Computed values

1. monoclinic Cd₂ZnGe₃As₆ [C2]: DFT (r2SCAN) density 5.427 g/cm³, mean distance to the nearest neighbour 2.479 Å, lattice constant a 13.22 Å, lattice constant b 5.724 Å, lattice constant c 8.268 Å, β of the conventional cell 110.5 °
2. KNaHgTe2 [I-4m2]: WC formation energy -0.74 eV per atom
3. Fr2Tl3InCl6 [Amm2]: DFT (PBEsol) lowest optical phonon at the zone centre (negative if imaginary) -76.86 cm⁻¹, mean electronic relative permittivity 3.727, long-wavelength refractive index (mean over directions) 1.931
4. BaMgPd2In2 [P-3m1]: AM05 volume 24.0 Å³ per atom
5. tetragonal Mo₃Si₄ [I4/mmm]: DFT (r2SCAN) formation energy -0.41 eV per atom
6. rhombohedral AuCuBa₂ [R3m]: DFT-LDA volume 34.7 Å³ per atom
7. Mg2Hf2AsP3 [Pm]: MACE-MPA-0 (machine-learned potential) (remark: without LO-TO splitting) highest zone-center phonon 304 cm⁻¹
8. orthorhombic Ru₃W [Pmm2]: WC (remark: doubtful: it includes the strain energy of another functional's geometry) formation energy -0.03 eV per atom
9. CsRbSe [F-43m]: DFT (PBEsol) volume 44.8 Å³ per atom
10. rhombohedral Rh₃IrYCa [R3m]: LAK density of states within about 0.2 eV of the Fermi level 0.778 states/eV per atom
11. BaBi2S4 [Cmcm]: PET-OMat-S (machine-learned potential) (remark: without LO-TO splitting) highest zone-center phonon 276 cm⁻¹
12. YNbO4 [P2/c]: WC hole mass (harmonic mean over directions) 1.742 m_e
13. InGaN2 [P-4m2], at 5 GPa: hybrid DFT (HSE06) calculated smallest direct gap 1.523 eV; vs observed: In0.5Ga0.5N (alloy, wurtzite, P63mc): band gap 1.75 eV (film, 295 K, optical absorption)
14. cubic ZnBa₂SeO₆ [Fm-3m], +2.4% biaxial strain in the (001) plane: DFT (PBEsol) lowest optical phonon at the zone centre (negative if imaginary) 69.83 cm⁻¹
15. Mg6SO3Se2 [P1], at 6 GPa: DFT (r2SCAN) lowest optical phonon at the zone centre (negative if imaginary) 84.67 cm⁻¹, mean electronic relative permittivity 4.260, long-wavelength refractive index (mean over directions) 2.064
16. rhombohedral AlGaPAs [R3m]: SG4 volume 21.3 Å³ per atom
17. Sc2AgF8 [C2/m]: DFT (PBEsol) lowest optical phonon at the zone centre (negative if imaginary) 72.30 cm⁻¹
18. orthorhombic Ga₃GeSe₂ [Immm]: PET-OMAD-S (machine-learned potential) volume 19.6 Å³ per atom
19. rhombohedral Sn₉Si [R3m], +3% biaxial strain in the (0001) plane: GFN1-xTB (tight binding) (remark: without LO-TO splitting) highest zone-center phonon 317 cm⁻¹
20. orthorhombic Sc₃As₂S [Immm]: SOGGA11 volume 20.0 Å³ per atom
21. monoclinic Mn₅Mo [C2/m]: vdW-DF-cx (remark: doubtful: it includes the strain energy of another functional's geometry) formation energy 0.12 eV per atom
22. trigonal LaLi₂NaP₂ [P-3m1]: DFT (PBEsol) hole mass (harmonic mean over directions) 0.494 m_e, shear modulus (Hill average) 44.66 GPa, Young's modulus (Hill average) 104.8 GPa, elastic constant C11 124.1 GPa, elastic constant C12 26.21 GPa
23. tetragonal PbZnTi₂ [P4/mmm], on the lattice of Ti2ZnGa: DFT (r2SCAN) lowest optical phonon at the zone centre (negative if imaginary) 160.8 cm⁻¹
24. tetragonal Mg₃BN₃ [P4/mmm]: DFT (PBEsol) volume 10.7 Å³ per atom; vs observed: Mg3BN3 (P63/mmc): volume 12.46 Å³/atom (diffraction)
25. Sn3Zn3Te5Se [Cm]: r²SCAN+rVV10 formation energy -0.33 eV per atom
26. trigonal NbTaHfC₃ [P3m1]: DFT (r2SCAN) density of states within about 0.2 eV of the Fermi level 0.266 states/eV per atom, Drude plasma energy (mean over directions) 5.665 eV, Drude plasma energy (in the basal plane) 5.916 eV, Drude plasma energy (along c) 5.125 eV, resistivity times mean free path, ρλ (mean over directions) 11.77 10⁻¹⁶ Ω m², resistivity times mean free path, ρλ (in the basal plane) 10.87 10⁻¹⁶ Ω m²
27. trigonal Y₂C [P-3m1]: DFT (PBEsol) density of states within about 0.2 eV of the Fermi level 0.983 states/eV per atom, mean Fermi velocity 2.392 10⁵ m/s, energy relative to the R-3m structure 22.40 meV/atom
28. monoclinic RbCsH₄N₂ [Pm]: DFT (PBEsol) calculated smallest direct gap 1.966 eV
29. Li5PS [P4/mmm], +1.6% uniaxial strain along [001]: DSH calculated band gap 2.51 eV
30. BaCaMg [I4mm], +2% biaxial strain in the (110) plane: DFT (r2SCAN) density of states within about 0.2 eV of the Fermi level 1.072 states/eV per atom, mean Fermi velocity 3.327 10⁵ m/s, energy relative to the unstrained cell 4.098 meV/atom, mean in-plane stress, positive in tension 0.723 GPa
31. monoclinic SnRbH₂ [C2]: r²SCAN+SOC formation energy -0.15 eV per atom
32. tetragonal InScN₂ [I4₁/amd]: DFT (r2SCAN) calculated smallest direct gap 2.147 eV